DFT results

At the rev-vdW-DF2 level, PbZnNCl (P3m1) (+1.5% biaxial strain parallel to (0001)) shows a calculated direct band gap of 1.737 eV. Experimentally, Al2GaN3 (alloy, P63mc) has a band gap of 4.87 eV (film, optical transmittance and reflectance). According to WC, Al2GaN3 (I4/mmm) has a calculated direct band gap of 3.441 eV. According to HSE06+D3(BJ)-ATM, Mg2CdZnO4 (C2/m) (+1% biaxial strain parallel to (100)) has a calculated direct band gap of 2.969 eV. At the LDA level, α-LiFeO2-type lithium indium oxide (at 20 gigapascals) shows a calculated direct band gap of 3.471 eV. At the HSE06@PBE level, tetragonal potassium hexabromotellurate shows a calculated direct band gap of 3.120 eV. At the PBEsol level, spinel zinc gallate (Fd-3m) shows a calculated direct band gap of 2.710 eV. At the LDA level, ZnSO4 (F-43m) shows a calculated direct band gap of 4.457 eV. At the HSE06 level, Ta3VO10 (Pm) (constrained to the Ta3NbO10 lattice) shows a calculated direct band gap of 3.444 eV.